Calculated properties

rhombohedral GdGa3O6 (space group R3), uniaxial strain ε = -1.2% along [0001]; PET-OMat-S (machine-learned potential); V/N 11 Å³/atom
rhombohedral RbAlSbH (space group R3m); PET-MAD-S 1.6 (machine-learned potential); V/N 27 Å³/atom
hexagonal W2N (space group P6_3/mmc); r2SCAN; V/N 12 Å³/atom
Pt3Cu (space group Cmmm); EAM (force field); V/N 14 Å³/atom
hexagonal MgZnY (space group P-62m); HSE06; V/N 24 Å³/atom
cubic InNbF6 (space group Fm-3m); PBEsol; V/N 25 Å³/atom
Al3NPAs (space group P3m1); PBEsol; V/N 18 Å³/atom
Ba4OSe3 (space group R-3m); LDA; V/N 30 Å³/atom
trigonal Cu2GeSe3 (space group P31m); AM05; V/N 22 Å³/atom; vs lab value: Cu2GeSe3 (Cc): volume = 21.48 Å³/atom (293 K, diffraction)
Cs2CN2 (space group C2/m); r2SCAN; V/N 24 Å³/atom
hexagonal LaIrNi (space group P-6m2); PBEsol; V/N 20 Å³/atom
cubic BP, uniaxial strain ε = -1% along [110]; PBEsol; V/N 11 Å³/atom; vs lab value: unstrained BP (F-43m): volume = 11.68 Å³/atom (diffraction)
monoclinic Zr2TiO (space group C2/c); r2SCAN; V/N 17 Å³/atom
hexagonal NiB2 (space group P6_3/mmc); PET-MAD-S 1.6 (machine-learned potential); V/N 8 Å³/atom
tetragonal BeSe (space group P4_2/mnm); r2SCAN; V/N 18 Å³/atom
monoclinic Sr6AsN (space group C2/m), uniaxial strain ε = -3% along [100]; PBEsol; V/N 38 Å³/atom
tetragonal Ca2ScTaO6 (space group P4/mmm); HSE06; V/N 13 Å³/atom
cubic NbO (space group Pm-3m), uniaxial strain ε = +1% along [111]; HSE06; V/N 12 Å³/atom; vs lab value: unstrained NbO (Pm-3m): volume = 12.44 Å³/atom (diffraction)
tetragonal YLi5F8 (space group I-4m2); SevenNet-l3i5 (machine-learned potential); V/N 10 Å³/atom
monoclinic CaSb2S3O (space group Cm); LDA; V/N 23 Å³/atom
weberite-type La3TaO7, uniaxial strain ε = -2% along [010]; r2SCAN+SOC; V/N 15 Å³/atom
tetragonal GaAl4P2As3 (space group I-4m2), uniaxial strain ε = -0.75% along [110]; LAK; V/N 22 Å³/atom
RaAuSeF (space group P4/nmm); PBEsol; V/N 23 Å³/atom
tetragonal Hf3NbRh2 (space group P4/mmm); PET-MAD-S 1.6 (machine-learned potential); V/N 18 Å³/atom